DFT results

formula, symmetry, method, bulk modulus B0 [GPa], measured
titanium tin carbide (Ti₃SnC₂), P6₃/mmc, LDA, 184, -
Mg8Hg3ReS12, P1, r2SCAN, 59, -
CuCrAs2S6, P21/c, r²SCAN+rVV10, 37, -
manganese ruthenium phosphide (MnRuP), Pnma, r2SCAN, 181, "MnRuP (hexagonal Fe2P-type, P-62m): bulk modulus = 158 GPa (powder, 300 K, high-pressure synchrotron XRD)"
gold indium tin antimonide (Au₄In₃Sn₂Sb), P3m1, r²SCAN+rVV10, 84, -
magnesium zinc selenide (Mg₃ZnSe₄), P-43m, r2SCAN, 53, -
NdGaGe₂O₇, P2₁/c, r²SCAN+rVV10, 152, -
ZrAu₃ intermetallic, Pmmn, r2SCAN, 159, -